crystal  symmetry  experiment  theory  result
ScV2O6  #8  -  r2SCAN+U  highest phonon frequency 1044 cm-1; highest longitudinal phonon frequency at gamma 1042 cm-1; mean phonon frequency 400 cm-1; Debye temperature of the mean phonon frequency 766 K; widest phonon gap 29 cm-1; zero point energy 74.3 meV/atom
trirutile zinc antimonate  -  Debye temperature = 539 K (tetragonal trirutile, ceramic, calorimetric, heat capacity)  r²SCAN  highest phonon frequency 795 cm-1; mean phonon frequency 390 cm-1; Debye temperature of the mean phonon frequency 748 K; widest phonon gap 25 cm-1; zero point energy 72.5 meV/atom; isochoric specific heat at 298 K 0.407 J/(g K)
BaAu  #62  -  r²SCAN  highest phonon frequency 102 cm-1; mean phonon frequency 63 cm-1; Debye temperature of the mean phonon frequency 120 K; widest phonon gap 0 cm-1; zero point energy 11.6 meV/atom; isochoric specific heat at 298 K 0.148 J/(g K)
Y2MnCrO6  #14  -  r2SCAN+U  highest phonon frequency 679 cm-1; highest longitudinal phonon frequency at gamma 672 cm-1; mean phonon frequency 355 cm-1; Debye temperature of the mean phonon frequency 680 K; widest phonon gap 0 cm-1; zero point energy 65.9 meV/atom